| compound | symmetry | case | observed | functional | remark | result |
|---|---|---|---|---|---|---|
| Cd1 Pb2 S4 Sn1 | R-3m, no. 166 | using the Pb2CdSnSe4 cell parameters | - | HISS | - | theoretical band-gap energy 1.24 eV |
| MnB2 (manganese diboride) | P6/mmm, no. 191 | - | ordered moment 2.6 μB (powder, for Mn, neutron diffraction) | rVV10+SOC | - | density of states within about 0.4 eV of the Fermi energy 0.285 states/eV per atom; largest single-site spin moment (m_max) 2.114 μB; maximum magnitude of the site-projected orbital moment 0.007 μB |
| ordered Sn0.75Ge0.25O2 | Pmmm, no. 47 | +1% equibiaxial strain in (010) | - | rigid-ion Morse (force field) | - | elastic strain energy 3.393 meV per atom; direction-averaged in-plane stress σip (positive for tension) 4.728 GPa |
| Cu1 Ni1 Pt2 | P-1, no. 2 | - | - | EAM (force field) | - | cell volume per atom 12.7 Å³ per atom |
| Al2Bi2Se5 | P-3m1 | - | - | PET-OMat-S (machine-learned potential) | doubtful: it includes the strain energy of another functional's geometry | formation energy per atom -0.41 eV per atom |
| stannite-type copper zinc tin selenide | - | [110], [001] shear strain component = +4.5% | - | r2SCAN | - | elastic strain energy 5.385 meV per atom; shear stress σs 1.653 GPa |
| Co1 F6 Tl1 | R-3, no. 148 | - | - | r2SCAN | - | near-EF spin polarization -100 %; largest single-site spin moment (m_max) 3.220 μB |
| Cs3 Nb1 O4 | Imm2, no. 44 | -1.5% equibiaxial strain in (001) | - | PET-OMAD-S (machine-learned potential) | - | elastic strain energy 1.629 meV per atom; direction-averaged in-plane stress σip (positive for tension) -0.710 GPa |
| CuV2O6 (copper(II) metavanadate) | P-1, no. 2 | +1% [001] uniaxial strain | - | r2SCAN | doubtful | me* 3.58 m_0 |
| Al1 Pt12 Si3 | P4/mmm, no. 123 | - | - | r2SCAN | - | density 17.38 g cm⁻³; nearest-neighbor distance averaged over all atoms 2.694 Å; cell length a 3.880 Å; c lattice constant 15.57 Å; average distance from the Pt site to its 12 nearest neighbors 2.747 Å |
| Al1 Co2 Si2 | P-3m1, no. 164 | under biaxial strain of -3% in the (0001) plane, other dimensions fixed | - | MACE-MPA-0 (machine-learned potential) | - | elastic strain energy 30.70 meV per atom; direction-averaged in-plane stress σip (positive for tension) -14.24 GPa |
| Cr1 Rh12 Zn3 | P4/mmm, no. 123 | using the CrPt12Zn3 cell parameters | - | HSE06 | - | magnetic moment per atom 0.10 μ_B/atom |